crystal, space group, case, functional, remark, result, observed
LiH2OCl, Pmma, "Se substituting for Cl, 1 in 8", HSE06, -, unit-cell edge length a 5.872 angstrom; b-axis lattice constant 3.942 angstrom; c-axis lattice parameter 5.037 angstrom; avg. dopant–NN distance (2 neighbors) 2.253 angstrom; relative variation of the volume per atom 2.349 %, -
V3B2, P4/mbm, "substitutional Cd impurity at the vanadium site (12-fold site), 1 in every 18 substituted", PBEsol, -, substitutional energy 3.03 eV, -
ordered YSc2.5In0.5N4, R3m, "neutral Y vacancy defect (site 2 of 2), supercell size: 48 atoms", PBEsol, -, highest spin moment of any atom 0.152 μB, -
ordered Cd0.6Hg0.4Te, Cm, "neutral Cd-on-Hg antisite, supercell size: 30 atoms", r2SCAN, -, calculated widest DOS gap near the Fermi level EF 0.525 eV; calculated highest occupied to lowest unoccupied eigenvalue gap 0.525 eV, -
ordered Hg0.25Zn0.75S, R3m, "neutral Hg vacancy defect (site 2 of 2), supercell size: 48 atoms", r²SCAN+D3(BJ)-ATM, -, calculated widest DOS gap near the Fermi level EF 1.294 eV; calculated highest occupied to lowest unoccupied eigenvalue gap 0.000 eV, -
(110)-oriented AlMo2Ti3 surface, P4/mmm, 9.1 Å slab, PBEsol, -, DOS within ~0.2 eV of EF 1.159 states/eV per atom, -
(100)-oriented Y3Te2Se surface, I4/mmm, 8.4 Å slab, r²SCAN+SOC, -, DOS within ~0.2 eV of EF 0.678 states/eV per atom, -
ordered In0.5Al0.5Se, P-1, -, HLE16, -, effective mass of electrons 0.29 m₀, -
VPt14Ni, P4/mmm, -, PBEsol+DMFT, -, largest screened d-shell local moment in the paramagnetic phase 0.435 μB; max. d-shell μ_inst 1.911 μB, -
Sc3Ge4, Cmcm, "neutral Ge vacancy (next to 2 Ge and 7 Sc), 42-atom cell, Ge-rich", PET-OMAD-S (machine-learned potential), -, formation energy E_f 1.78 eV, -
(100)-oriented MgFr2F4 surface, I4/mmm, 6.3 Å slab, PBEsol, -, surface energy per unit area 0.34 J/m^2, -
Ga3Fe5, Cmmm, "neutral Fe-on-Ga antisite (next to 10 Fe and 2 Ga), supercell size: 32 atoms", PBEsol, -, DOS within ~0.4 eV of EF 0.867 states/eV per atom; spin polarization ratio near the Fermi energy -50.33 %; total spin moment per cell 43.19 μB; highest spin moment of any atom 2.411 μB, -
ordered AgAl0.75Ga0.25Te2, Cm, -, HSE06, doubtful: it includes the strain energy of another functional's geometry, formation energy per atom -0.39 eV/atom, -
Ge2Si, P2/m, "(001) surface, 9.7 Å film, hydrogen-capped", PET-MAD-S 1.6 (machine-learned potential), -, surface formation energy with respect to the bulk and H2 molecules 0.360 J/m^2, -
Cu2PS4, I-42m, -, MACE-MPA-0 (machine-learned potential), -, lowest q = 0 optical phonon frequency ν_opt (minus sign if imaginary) 88.29 cm-1, -
HfSn3Se8, P-1, "Sb substituting for Se (site 1 of 4), 1 in 16", MS0, doubtful: it includes the strain energy of another functional's geometry, substitutional energy 1.62 eV, -
SrSeO4, P21/c, "(001) surface, 10.4 Å film", r2SCAN, -, E_vac − E_CBM 3.23 eV, -
gamma′-Co3Ta, -, "substitutional Hf impurity at the Co site, 1 in every 24 substituted", PBEsol, -, substitutional energy 1.35 eV, -
TbCo2B2, I4/mmm, -, PBEsol, not the ground state, net magnetic moment μ 1.21 Bohr magnetons per atom, -
(101)-oriented Pd5HfSc4 surface, P4/mmm, 12.8 Å slab, PBEsol, -, calculated energy band gap 0.00 eV, -
Y2Mg9Sr, R-3m, "neutral Sr vacancy defect, supercell size: 48 atoms", PBEsol, -, DOS within ~0.4 eV of EF 0.867 states/eV per atom, -
ordered Hg0.5Zn0.5S, Pna2_1, "substitutional P impurity at the S site (site 1 of 2), 1 in every 16 substituted", MACE-MPA-0 (machine-learned potential), -, substitutional energy 1.14 eV, -
HgGe2S2, R-3m, -, HSEsol, -, calculated minimum direct band gap 0.992 eV, -
Ga6N3As2Sb, Cm, "substitutional Sn impurity at the Ga site (site 4 of 6), 1 in every 18 substituted", MACE-MPA-0 (machine-learned potential), -, substitutional energy 0.54 eV, -
(110)-oriented antifluorite Rb2O surface, -, 14.2 Å slab, HSE06, -, mean distance to the closest neighbouring atom 2.808 angstrom; extent of the slab's atomic coordinates along the surface normal 12.11 angstrom; minimum atomic pair distance r_min 2.717 angstrom, -
Pb5S2I6, C2/m, "2D form, 2 layers thick", vdW-DF-cx, -, E_vac − E_CBM 4.04 eV, -
Ga4B3P7, Cm, "neutral P vacancy defect (site 2 of 7), supercell size: 42 atoms", PBEsol+D3, -, total spin moment per cell 0.995 μB; highest spin moment of any atom 0.070 μB, -
δ-CuTi, -, -, OFR2, -, cell volume per atom 13.9 Å³ per atom, volume = 14.08 Å³/atom (diffraction)
AuCo2Se4, I4_1/amd, "neutral B in an interstitial position, supercell size: 28 atoms", HSEsol, -, DOS within ~0.4 eV of EF 0.186 states/eV per atom, -
ordered Hg0.2Zn0.8S0.6Te0.4, R3m, -, SevenNet-l3i5 (machine-learned potential), -, formation energy per atom -0.48 eV/atom, -
HgZn2S2Se, P3m1, "(11-20) surface, 6.0 Å film", HISS+SOC, -, calculated energy band gap 2.95 eV, -
(10-10)-oriented Ru3Zr2Hf surface, P-3m1, 3.9 Å slab, PET-MAD-S 1.6 (machine-learned potential), -, surface energy per unit area 2.55 J/m^2, -